DFT results

With MACE-MPA-0 (machine-learned potential), we obtain for Pt3In3Sn2 [Pmm2] (-1% biaxial strain in the (100) plane) a V/N of 23 Å³/atom.
With DFT (PBE), we obtain for Ag4Mg3Sc [P4/mmm] (P4/mmm configuration, 33% heteroatomic pairs) a V/N of 19 Å³/atom.
With MEAM (force field), we obtain for Cu4Ni [R-3m] (-2.4% [0001] uniaxial strain) a V/N of 11 Å³/atom.
With SevenNet-0 (machine-learned potential), we obtain for LaTaO4 (lanthanum tantalate) [P-4m2] a V/N of 12 Å³/atom. As measured, LaTaO4 (Cmc21) has a volume of 13.72 Å³/atom (diffraction).
With SevenNet-l3i5+D3(BJ) (machine-learned potential), we obtain for HgCd3S2Se2 [P3m1] (+2% biaxial strain in the (0001) plane) a V/N of 28 Å³/atom.
Calculations on ILiO6Pb2 [Fm-3m] ((111) biaxial strain, ε = -1.5%) with DFT (PBE) yield a V/N of 13 Å³/atom.
With DFT (PBE), we obtain for CaCeO7Zr2 [Imma] a V/N of 14 Å³/atom.
With PW91, we obtain for osbornite (titanium mononitride) (+1% [001] uniaxial strain) a V/N of 10 Å³/atom. When unstrained TiN (Fm-3m) is measured, the volume is 9.49 Å³/atom (diffraction).
With DFT (PBE), we obtain for Bi2Ge2Te5 [Cm] ((100) biaxial strain, ε = +1%) a V/N of 34 Å³/atom.
With rigid-ion Morse (force field), we obtain for SrZnO2 (strontium zinc oxide) [P4/mmm] a V/N of 14 Å³/atom. When SrZnO2 (Pnma) is measured, the volume is 13.90 Å³/atom (diffraction).
With r2SCAN+D3(BJ), we obtain for orthorhombic tridymite (silicon dioxide) [C2221] (+4.5% [010] uniaxial strain) a V/N of 15 Å³/atom. In experiments on unstrained SiO2 (C2221), the volume is 15.08 Å³/atom (diffraction).
Calculations on TaRuN2 [P-6] with DFT (PBE) yield a V/N of 11 Å³/atom.
With DFT (PBE), we obtain for CoAg2Al5 [P-3m1] a V/N of 16 Å³/atom.
Calculations on In2O [Pn-3m] (at 2 GPa) with DFT (LDA) yield a V/N of 20 Å³/atom.
With DFT (PBE), we obtain for Co4ScSi [P-6m2] a V/N of 13 Å³/atom.
Calculations on NiW2 [Fm-3m] with DFT (PBE) yield a V/N of 16 Å³/atom.
Calculations on AuLi3 [Fm-3m] with MS2 yield a V/N of 15 Å³/atom. When it is measured, the volume is 15.64 Å³/atom (diffraction).
With GFN1-xTB (tight binding), we obtain for tsumoite (bismuth monotelluride) ((0001) biaxial strain, ε = -1.2%) a V/N of 31 Å³/atom. When unstrained BiTe (P-3m1) is measured, the volume is 33.94 Å³/atom (diffraction).
Calculations on CaF6Sn [R-3] with PET-OMat-S (machine-learned potential) yield a V/N of 18 Å³/atom.
Calculations on ordered Hg0.4Zn0.6O [R3m] with DFT (LDA) yield a V/N of 13 Å³/atom.
With PET-MAD-S 1.6 (machine-learned potential), we obtain for Ir2PdPtSi4 [Pm] ((001) biaxial strain, ε = +1.6%) a V/N of 15 Å³/atom.
With DFT (PBEsol), we obtain for Fe7Co5Ni2 [P2/m] (+1% biaxial strain in the (001) plane) a V/N of 11 Å³/atom.
Calculations on AuLiScSn [F-43m] with DFT (r2SCAN) yield a V/N of 18 Å³/atom.
Calculations on CoTe (cobalt(II) telluride) [P63/mmc] with DFT (PBE) yield a V/N of 18 Å³/atom.
With PET-MAD-S 1.6 (machine-learned potential), we obtain for ordered Zr0.5Ti0.5Se2 [R-3m] a V/N of 21 Å³/atom. Experimentally, Zr0.5Ti0.5Se2 (P2/m) has a volume of 23.13 Å³/atom (diffraction).
With DFT (r2SCAN), we obtain for ScInAlN3 [P-3m1] (P-3m1 order with 17% unlike pairs) a V/N of 11 Å³/atom.
Calculations on Cd2S2SeZn [Imm2] with PET-OMAD-S (machine-learned potential) yield a V/N of 24 Å³/atom.
With PET-OMAD-S (machine-learned potential), we obtain for BaB6 (barium hexaboride) [Pm-3m] a V/N of 11 Å³/atom. Measurements on it find a volume of 11.11 Å³/atom (diffraction).
Calculations on ordered Sr0.5Ba0.5ZrO3 [P4/mmm] with PET-OMAD-S+D3(BJ) (machine-learned potential) yield a V/N of 14 Å³/atom.
Calculations on Al2CoIr [P4/mmm] (+1.6% [100] uniaxial strain) with DFT (PBEsol) yield a V/N of 12 Å³/atom.
With MACE-MPA-0 (machine-learned potential), we obtain for orthorhombic PtSi [Pnma] (-1.2% biaxial strain in the (001) plane) a V/N of 15 Å³/atom. Experimentally, unstrained PtSi (Pnma) has a volume of 14.79 Å³/atom (diffraction).
Calculations on Ba2Sn [Pnma] (+4.5% [001] uniaxial strain) with DFT (PBE) yield a V/N of 46 Å³/atom.